Measurements on CsO6Os2 (Fd-3m) find a = 10.148 Å (beta-pyrochlore, cubic, 300 K, powder XRD). We ran r2SCAN on beta-pyrochlore CsO6Os2 and found that its lattice parameter along the a axis is 10.15 angstrom, its density is 7.740 g/cm³, its ⟨d_NN⟩ is 2.046 angstrom, its smallest first-neighbour distance of osmium is 1.907 angstrom and its longest Os–neighbour distance in the first coordination sphere is 1.907 angstrom.

When unstrained Ge2As2Te5 (trigonal, P-3m1) is measured, a = 4.084, c = 17.01 Å and the density is 6.3 g/cm³ (X-ray density). When Ge2As2Te5 [P-3m1] (+0.75% uniaxial strain along [11-20]) is calculated with rev-vdW-DF2, the lattice parameter along the a axis is 4.153 angstrom, the lattice constant c is 16.62 angstrom, the density is 6.212 g/cm³, the ⟨d_NN⟩ is 2.915 angstrom, the smallest first-neighbour distance of arsenic is 2.855 angstrom and the longest As–neighbour distance in the first coordination sphere is 3.033 angstrom.

We ran rev-vdW-DF2 on HgI2NP [Amm2] and found that its lattice parameter along the a axis is 4.004 angstrom, its lattice constant c is 7.110 angstrom, its density is 5.271 g/cm³, its ⟨d_NN⟩ is 2.243 angstrom, its smallest first-neighbour distance of iodine is 3.014 angstrom and its longest I–neighbour distance in the first coordination sphere is 3.014 angstrom.

We ran PBE on AlInO6Sc2 [R3] and found that its lattice parameter along the a axis is 5.286 angstrom, its lattice constant c is 14.16 angstrom, its density is 4.764 g/cm³ and its ⟨d_NN⟩ is 1.998 angstrom.